crystal	symmetry	system	method	remark	result	observed
NbCoNiAl	F-43m	-1.5% biaxial strain in the (001) plane	DFT-PBEsol	-	ρ 7.712 g/cm³; avg. NN distance r_NN 2.552 angstrom; minimum distance from Ni to its nearest neighbors 2.552 angstrom; largest Ni–ligand distance in the first coordination shell 2.552 angstrom; strain perpendicular to the (001) plane 2.559 %	-
Ca3Y	Cmmm	at 4 GPa	DFT-r2SCAN	-	unit-cell edge length a 3.959 angstrom; lattice constant b 5.788 angstrom; cell parameter along the c axis 11.94 angstrom; ρ 2.539 g/cm³; avg. NN distance r_NN 3.506 angstrom; minimum distance from Ca to its nearest neighbors 3.506 angstrom	-
SrAu2GeS2Se2	P21212, No. 18	54% unlike-species pairs, P21212 ordering	DFT-PBEsol	-	m_e* 0.55 m_0	-
LiCd2GaS4	I-4, No. 82	under biaxial strain of +4.5% in the (001) plane	DFT-PBEsol	-	direction-averaged hole mass m_h (harmonic mean) 0.449 m_0; total energy per atom referenced to zero strain 14.46 meV per atom; mean in-plane stress (negative in compression) 2.273 GPa	-
Mn3Ir4Ga	Pmmm, No. 47	(001) biaxial strain, ε_∥ = -2.4%, ε_⊥ = 0	DFT-HSE06	-	density of states within about 0.2 eV of the Fermi energy 0.400 states/eV per atom; DOS spin polarization near E_F 34.24 %; largest single-site spin moment (m_max) 3.829 μ_B	-
LuScCu2O2Se2	P4mm	-	mBJ	-	median ħω of optical transitions 5.928 eV	-
ordered Cd0.6Mg0.4Te	R3m, No. 160	under biaxial strain of +0.8% in the (0001) plane	PET-OMAD-S (machine-learned potential)	-	V/N 34 A^3/atom	-
HfRh6Sn	P4/mmm, No. 123	-	DFT (LDA)	doubtful: it includes the strain energy of another functional's geometry	formation enthalpy -0.5 eV/atom	-
Pb3SSeTe	Imm2, No. 44	-	GW (G0W0 from r2SCAN)	-	computed energy gap 0.8 eV	-
VWSiC3	P3m1, No. 156	-	SCAN	-	V/N 11 A^3/atom	-
GaAl2B2P5	R3m	-	r2SCAN+D3(BJ)	-	direction-averaged hole mass m_h (harmonic mean) 0.361 m_0	-
CuGaBr4	I-4	-	DFT-HSE06	-	K_0 5 GPa	-
ScPO4	Cmcm, No. 63	-	SCAN	doubtful: it includes the strain energy of another functional's geometry	formation enthalpy -3.2 eV/atom	-
Ba2In2O5	Ima2	+2% uniaxial strain along [010]	DFT-HSE06	-	computed lowest direct band-gap energy E_dir 2.204 eV	Ba2In2O5 (Ima2): optical gap 2.94 eV (at an unstated temperature, by diffuse reflectance spectroscopy, on a polycrystal)
CrPSiO	Pmc21, No. 26	parallel spin alignment	optPBE-vdW	-	total magnetic moment per atom 1.1 μ_B/atom	-
Al3LuSc2O9	P3m1, No. 156	-	WC	doubtful: it includes the strain energy of another functional's geometry	formation enthalpy -3.1 eV/atom	-
PtAl3	P63/mmc, No. 194	-	HSE03	-	V/N 16 A^3/atom	-
GaBN2	P-4m2, No. 115	-	SCAN+rVV10	-	direction-averaged hole mass m_h (harmonic mean) 0.529 m_0	-
TaGeBi	P4/nmm, No. 129	fixed TaGeSb cell	DFT-PBEsol	-	computed energy gap 0.0 eV	-
montroydite (HgO)	Pnma	+0.75% uniaxial strain along [100]	rev-vdW-DF2	without LO-TO splitting	highest phonon wavenumber at q = 0 (without LO–TO splitting) 551 1/cm	-
CsHg2AlTe4	I222, No. 23	-	DFT (LDA)	doubtful: it includes the strain energy of another functional's geometry	formation enthalpy -0.4 eV/atom	-
ordered Sn0.375Ge0.25Si0.375	P3m1, No. 156	external pressure of 2 GPa	DFT-r2SCAN	-	density of states within about 0.2 eV of the Fermi energy 0.150 states/eV per atom	-
Hf2ZrTiSe8	P2	+1.6% biaxial strain in the (100) plane	r2SCAN+D3(BJ)	-	V/N 25 A^3/atom	-
K2O	P42/mnm, No. 136	-	DFT-r2SCAN	doubtful	direction-averaged hole mass m_h (harmonic mean) 4.045 m_0	-